Simulation summary

r²SCAN+D4 run on orthorhombic AlO(OH) (aluminium oxide hydroxide) (Pmn2₁) finished: volume = 7.0 Å³/atom; vs experimental value: volume 7.05 Å³/atom (diffraction)
revPBE run on C14 CaMg₂ finished: volume = 29.2 Å³/atom; vs experimental value: volume 28.74 Å³/atom (293 K, diffraction)
vdW-DF2 run on Rb(H2SeO3)(HSeO3) (P212121) finished: volume = 14.8 Å³/atom; vs experimental value: volume 13.84 Å³/atom (diffraction)
DFT (PBEsol) run on orthorhombic lanthanum scandium oxide finished: volume = 13.1 Å³/atom; vs experimental value: volume 13.31 Å³/atom (diffraction)
revPBE run on CaTi2O4-type magnesium chromite finished: volume = 9.7 Å³/atom; vs experimental value: MgCr2O4 (Fd-3m): volume 10.32 Å³/atom (293 K, diffraction)
DFT (PBE) run on rhombohedral elemental antimony (R3̄m) finished: volume = 31.9 Å³/atom; vs experimental value: volume 30.20 Å³/atom (diffraction)
hybrid DFT (HSE06) run on orthorhombic BaH₂ (barium dihydride) (Pnma) finished: volume = 18.5 Å³/atom; vs experimental value: volume 18.54 Å³/atom (diffraction)
DFT (PBE) run on rocksalt calcium monotelluride finished: volume = 32.7 Å³/atom; vs experimental value: volume 31.93 Å³/atom (diffraction)